{"formula": "hexagonal Li6AsSb", "sg": "P-6m2", "xc": "LDA", "remark": "without LO-TO splitting", "highest zone-center phonon [cm⁻¹]": 476}
{"formula": "tetragonal Nb-Mn-Al compound Nb2Mn3Al", "sg": "P4/mmm", "xc": "PET-OMat-S (machine-learned potential)", "remark": "without LO-TO splitting", "highest zone-center phonon [cm⁻¹]": 316}
{"formula": "tetragonal Ta-Cr-Cu compound Ta2CrCu", "sg": "P4/mmm", "xc": "PBEsol", "remark": "without LO-TO splitting", "highest zone-center phonon [cm⁻¹]": 272}
{"formula": "tetragonal SrY2F8 (strontium yttrium fluoride)", "sg": "P4/mmm", "xc": "vdW-DF-C09", "remark": "without LO-TO splitting", "highest zone-center phonon [cm⁻¹]": 460}
{"formula": "orthorhombic CrMnSb2O8", "sg": "Cmmm", "xc": "PET-OMat-S (machine-learned potential)", "remark": "without LO-TO splitting", "highest zone-center phonon [cm⁻¹]": 715}
{"formula": "tetragonal K2HgSiTe4", "sg": "I-42m", "xc": "PBEsol", "remark": "without LO-TO splitting", "highest zone-center phonon [cm⁻¹]": 332}
{"formula": "tetragonal Mg4BiSe2Cl", "sg": "I4/mmm", "xc": "MACE-MPA-0 (machine-learned potential)", "remark": "without LO-TO splitting", "highest zone-center phonon [cm⁻¹]": 257}
{"formula": "monoclinic Zr-Ir-Cu compound Zr2Ir2Cu", "sg": "C2/c", "xc": "PBEsol", "remark": "without LO-TO splitting", "highest zone-center phonon [cm⁻¹]": 253}
{"formula": "trigonal In4Al2N3P3", "sg": "P3m1", "xc": "PET-OMat-S (machine-learned potential)", "remark": "without LO-TO splitting", "highest zone-center phonon [cm⁻¹]": 704}
{"formula": "orthorhombic Na2GeSSe2", "sg": "Cmc21", "xc": "PET-MAD-S 1.6 (machine-learned potential)", "remark": "without LO-TO splitting", "highest zone-center phonon [cm⁻¹]": 360}
{"formula": "monoclinic Mg2Zn2TeS3", "sg": "Cm", "xc": "MACE-MPA-0 (machine-learned potential)", "remark": "without LO-TO splitting", "highest zone-center phonon [cm⁻¹]": 306}
{"formula": "In2Ga5PAs6", "sg": "R3m", "xc": "PET-OMAD-S (machine-learned potential)", "remark": "without LO-TO splitting", "highest zone-center phonon [cm⁻¹]": 346}
{"formula": "orthorhombic ZrSi3C4", "sg": "Amm2", "xc": "MACE-MPA-0 (machine-learned potential)", "remark": "without LO-TO splitting", "highest zone-center phonon [cm⁻¹]": 758}
{"formula": "trigonal GeSi5", "sg": "P-3m1", "case": "ε_[0001] = +2%, uniaxial", "xc": "r2SCAN", "remark": "without LO-TO splitting", "highest zone-center phonon [cm⁻¹]": 506}
{"formula": "tetragonal YTaGe (yttrium tantalum germanide)", "sg": "P4/nmm", "xc": "HSE06", "remark": "without LO-TO splitting", "highest zone-center phonon [cm⁻¹]": 213}
{"formula": "SrCuBi", "sg": "P4/nmm", "xc": "SevenNet-0 (machine-learned potential)", "remark": "without LO-TO splitting", "highest zone-center phonon [cm⁻¹]": 125}
{"formula": "tetragonal WSn2O6 (tungsten tin oxide)", "sg": "P42/mnm", "xc": "PET-OMat-S (machine-learned potential)", "remark": "without LO-TO splitting", "highest zone-center phonon [cm⁻¹]": 728}
{"formula": "trigonal KAgPtF6 (potassium silver platinum fluoride)", "sg": "P312", "xc": "PET-MAD-S 1.6 (machine-learned potential)", "remark": "without LO-TO splitting", "highest zone-center phonon [cm⁻¹]": 589}
{"formula": "rhombohedral Au-Ag-Sn compound Au2AgSn", "sg": "R3m", "xc": "SevenNet-0 (machine-learned potential)", "remark": "without LO-TO splitting", "highest zone-center phonon [cm⁻¹]": 136}
{"formula": "monoclinic C4H10F4GeS2", "sg": "P21/c", "case": "pressurized to 1.5 GPa", "xc": "HSE06+D3(BJ)", "remark": "without LO-TO splitting", "highest zone-center phonon [cm⁻¹]": 3232}
{"formula": "tetragonal Hf3Sb4 (hafnium antimonide)", "sg": "I4/mmm", "xc": "PET-OMAD-S (machine-learned potential)", "remark": "without LO-TO splitting", "highest zone-center phonon [cm⁻¹]": 176}
{"formula": "hexagonal Mn4C2PSe", "sg": "P-6m2", "xc": "HSE06", "remark": "doubtful; without LO-TO splitting", "highest zone-center phonon [cm⁻¹]": 375}
{"formula": "hexagonal Hf4AlC2Se", "sg": "P-6m2", "xc": "PET-MAD-S 1.6 (machine-learned potential)", "remark": "without LO-TO splitting", "highest zone-center phonon [cm⁻¹]": 584}
{"formula": "orthorhombic Y-Pd-Au compound YPdAu4", "sg": "Cmcm", "xc": "PBEsol", "remark": "without LO-TO splitting", "highest zone-center phonon [cm⁻¹]": 177}
{"formula": "KBa2O6Cl", "sg": "R-3m", "xc": "PBEsol", "remark": "without LO-TO splitting", "highest zone-center phonon [cm⁻¹]": 664}
{"formula": "cubic Ba2CaUO6 (barium calcium uranium oxide)", "sg": "Fm-3m", "xc": "PBEsol", "remark": "without LO-TO splitting", "highest zone-center phonon [cm⁻¹]": 771}
{"formula": "tetragonal ZrSiS (zirconium silicon sulfide)", "sg": "P4/nmm", "case": "ε_biax = -3% in the (110) plane", "xc": "vdW-DF", "remark": "without LO-TO splitting", "highest zone-center phonon [cm⁻¹]": 373, "lab value": "unstrained ZrSiS (tetragonal PbFCl-type, P4/nmm): highest zone-centre phonon = 347 cm⁻¹ (single crystal, 300 K, Raman spectroscopy)"}
{"formula": "Cd3Hg4SSe6", "sg": "Cm", "xc": "Stillinger-Weber (force field)", "remark": "without LO-TO splitting", "highest zone-center phonon [cm⁻¹]": 343}
{"formula": "K2PdS2", "sg": "Cmc21", "xc": "PET-OMAD-S (machine-learned potential)", "remark": "without LO-TO splitting", "highest zone-center phonon [cm⁻¹]": 323}
{"formula": "HgAl8", "sg": "I4/mmm", "xc": "PET-MAD-S 1.6 (machine-learned potential)", "remark": "without LO-TO splitting", "highest zone-center phonon [cm⁻¹]": 294}
{"formula": "triclinic C5H8BrIN2OSe", "sg": "P-1", "xc": "SevenNet-l3i5+D3(BJ) (machine-learned potential)", "remark": "without LO-TO splitting", "highest zone-center phonon [cm⁻¹]": 3275}
{"formula": "cubic Lu2Os2O7 (lutetium osmium oxide)", "sg": "Fd-3m", "xc": "MACE-MPA-0 (machine-learned potential)", "remark": "without LO-TO splitting", "highest zone-center phonon [cm⁻¹]": 666}